SevenNet-0 (machine-learned potential) run on CoPtFe2 (space group Pmmm) finished: bulk modulus K = 147 GPa
HSE06@PBE run on Ge₄SSe₃ (space group P2₁), -1.2% strain applied along the [010] axis finished: computed lowest direct band-gap energy E_dir = 1.488 eV
rSCAN run on NiO, sheet, on the lattice of CuO finished: net magnetization = 0.6 μ_B/atom
GW (G0W0@PBE) run on zinc-blende copper(I) bromide finished: computed energy gap = 1.3 eV; vs measured: band gap 3.0 eV (zincblende, direct, approximate)
EAM (force field) run on Ni₂Al₅ (space group I4/mmm), +1.2% strain applied along the [110] axis finished: strain energy Es = 0.592 meV atom⁻¹, σ (uniaxial, tension positive) = 1.170 GPa
SevenNet-l3i5+D3(BJ) (machine-learned potential) run on La₅AlO₉ (space group R3) (remark: without LO-TO splitting) finished: highest-frequency Γ mode without LO–TO splitting = 672 cm^-1
rev-vdW-DF2 run on Zr₂TiMoS₈ (space group P2/m), +2% strain applied along the [100] axis finished: cell volume per atom = 20 Å3/atom
HSE06@PBE run on MgZn₃O₄ (space group Cm), under biaxial strain of -2.4% in the (100) plane finished: computed energy gap = 3.1 eV; vs measured: Mg0.25Zn0.75O (alloy, wurtzite, P63mc): band gap 3.8 eV (film, 300 K, optical absorption)
TPSS run on BiSbSTe2, sheet finished: IP = 5.3 eV
PET-OMat-S+D3(BJ) (machine-learned potential) run on beta-gallium oxide (space group C2/m), +2% [010] uniaxial strain, lateral dimensions fixed finished: strain energy Es = 4.239 meV atom⁻¹, σ (uniaxial, tension positive) = 6.118 GPa
GGA-PBEsol run on hcp zinc (space group P6₃/mmc) finished: cell volume per atom = 14 Å3/atom; vs measured: volume 15.21 Å³/atom (diffraction)
LDA run on BiPN₂Cl₄ (space group Cm) (remark: doubtful: it includes the strain energy of another functional's geometry) finished: heat of formation = -0.3 eV/atom